First-principles data

DFT (LDA) gives a film with its surfaces parallel to the (100) planes of MnP (thickness ≈ 8 Å, Te substituted for the outermost P) a work function of 4.58 eV.
DFT (PBE) gives tetragonal Na<sub>3</sub>PS<sub>4</sub> [P-42<sub>1</sub>c] a volume of 21.9 Å³/atom. In the lab, Na3PS4 (P-421c) shows a volume of 21.44 Å³/atom (300 K, diffraction).
DFT (PBEsol) gives trigonal Zr<sub>2</sub>HfN<sub>3</sub> [P-3m1] a volume of 11.6 Å³/atom.
DFT (PBE) gives the antifluorite Be<sub>2</sub>B (111) surface [Fm-3m] (slab thickness = 13.2 Å) a work function of 4.40 eV.
DFT (r2SCAN) gives a neutral cobalt vacancy (V_Co) (site 1 of 2) in monoclinic RuCoNi₂Ge₄ [Pm, #6] (relative to the pure elements, supercell of 32 atoms) (remark: doubtful: it includes the strain energy of another functional's geometry) a formation energy of 0.56 eV.
DFT (PBE) gives substitutional Ti in cubic Ta [Im-3m] (1-in-32 replacement) a substitution energy of 0.16 eV.
DFT (r2SCAN) gives cubic Ba<sub>3</sub>Cs [Fm-3m] a volume of 73.9 Å³/atom.
HSEsol gives the orthorhombic SnSi<sub>2</sub>Ge<sub>3</sub> (010) surface [Imm2] (hydrogen-terminated film, 18.2 Å thick) a computed smallest direct gap of 1.022 eV.
DFT (PBEsol) predicts that the tetragonal CuIr<sub>2</sub> (101) surface [I4/mcm] (slab thickness = 5.3 Å) has a density of states within about 0.2 eV of the Fermi level of 1.226 states/eV per atom.
AM05 gives orthorhombic NbTiSi<sub>4</sub> [Amm2] a density of states within about 0.2 eV of the Fermi level of 0.414 states/eV per atom.
PBE+D3(BJ) gives the neutral Se vacancy in trigonal W<sub>2</sub>S<sub>3</sub>Se [P3m1] (24-atom supercell, referenced to the pure elements) a formation energy of 2.76 eV.
DFT (PBE) gives the orthorhombic PdLi<sub>2</sub>O<sub>2</sub> (010) surface [Immm] (slab thickness = 7.6 Å) a computed band gap of 0.79 eV.
DFT (PBE) gives Al4PAs2Sb [Pmm2] a longitudinal speed of sound in a polycrystal of 5.750 km/s, a transverse speed of sound in a polycrystal of 3.298 km/s and an elastic Debye temperature of 376.4 K.
DFT (PBEsol) gives Co2Al [P-3m1] a density of states within about 0.4 eV of the Fermi level of 0.989 states/eV per atom, a spin polarisation near the Fermi level of -49.80 % and a largest spin moment on one atom of 1.696 μB.
SevenNet-0 (machine-learned potential) gives the (100) surface of CoMnAs2 [Pmn21] (5.2 Å film) a surface energy of 1.21 J/m2.
WC predicts that a film with its surfaces parallel to the (111) planes of ZnPt<sub>3</sub> (thickness ≈ 9 Å, Al substituted for the outermost Zn) has a density of states within about 0.2 eV of the Fermi level of 0.851 states/eV per atom.
DFT (PBEsol) gives Ta-site Nb in rhombohedral TaTiCN [R3m] (1-in-7 replacement) a substitution energy of 0.04 eV.
DFT (PBEsol) gives the (11-20) surface of In3NAs2 [P3m1] (8.1 Å film) an electron affinity of 4.49 eV.
PBE+D3(BJ) predicts that an isolated sheet of rhombohedral Bi<sub>2</sub>Te<sub>3</sub> [R-3m] (2 ML) has a cleavage energy of 0.46 J/m2.
PET-OMAD-S (machine-learned potential) gives rhombohedral HgCd<sub>2</sub>Be<sub>2</sub>Te<sub>5</sub> [R3m] a shear modulus (Hill average) of 17.37 GPa, a Young's modulus (Hill average) of 46.22 GPa, an elastic constant C11 of 65.29 GPa, an elastic constant C12 of 29.55 GPa, an elastic constant C13 of 32.67 GPa and an elastic constant C33 of 95.29 GPa.
DFT (PBE) predicts that the (001) surface of rock-salt PbSe [Fm-3m] (12.3 Å film) has a computed band gap of 0.91 eV. Experiment gives bulk PbSe (Fm-3m) a band gap of 0.26 eV (295 K, optical absorption edge).
DFT (PBE) gives Si-site In in trigonal Ge<sub>3</sub>Si [P-3m1] (1-in-8 replacement) a lattice constant a of 4.033 Å, a lattice constant c of 13.27 Å, a mean distance from the doped site to its 4 nearest neighbours of 2.585 Å and a change in volume per atom of 1.874 %.
DFT (PBEsol) predicts that the tetragonal MgCuFeMo (110) surface [P4mm] (slab thickness = 3.7 Å) has a mean distance to the nearest neighbour of 2.480 Å, a distance between the film's outermost nuclei of 2.351 Å and a shortest distance between two atoms of 2.363 Å.
PBE+D3(BJ) predicts that an isolated sheet of Bi<sub>3</sub>SbSe<sub>2</sub>Te<sub>4</sub> (remark: doubtful) has an electron affinity of 4.73 eV.
DFT (PBEsol) predicts that tetragonal GaLaSrO<sub>4</sub> [I4mm] has a computed band gap of 3.26 eV.
DFT (PBEsol) gives the neutral Al vacancy in tetragonal Al<sub>2</sub>BiLaO<sub>6</sub> [I-42m] (40-atom supercell, referenced to the pure elements) a formation energy of 11.28 eV.
DFT (r2SCAN) gives a neutral Ni antisite on the Al site in β-AlNi (32-atom simulation cell, Ni-rich chemical potentials) a formation energy of -0.16 eV.
DFT (LDA) gives the rutile GeO<sub>2</sub> (100) surface (slab thickness = 11.1 Å) an electron affinity of 6.53 eV.
revPBE+D3(BJ) gives a sheet of vulcanite (CuTe) [Pmmn] (1 layer) (remark: doubtful) a density of states within about 0.2 eV of the Fermi level of 0.330 states/eV per atom.
r2SCAN+D3(BJ) predicts that orthorhombic Sn<sub>2</sub>MgO<sub>3</sub> [Cmme] has a volume of 17.3 Å³/atom.
PBE+D3(BJ) gives an isolated sheet of 2H-GaS (1-layer slab) a mean distance to the nearest neighbour of 2.344 Å, a height between the outermost atoms of 4.635 Å and a lattice constant a of 3.591 Å.
WC gives In-site Cd (next to 6 Sb) in orthorhombic InSb [Cmcm] (1-in-12 replacement) a density of states within about 0.4 eV of the Fermi level of 0.400 states/eV per atom.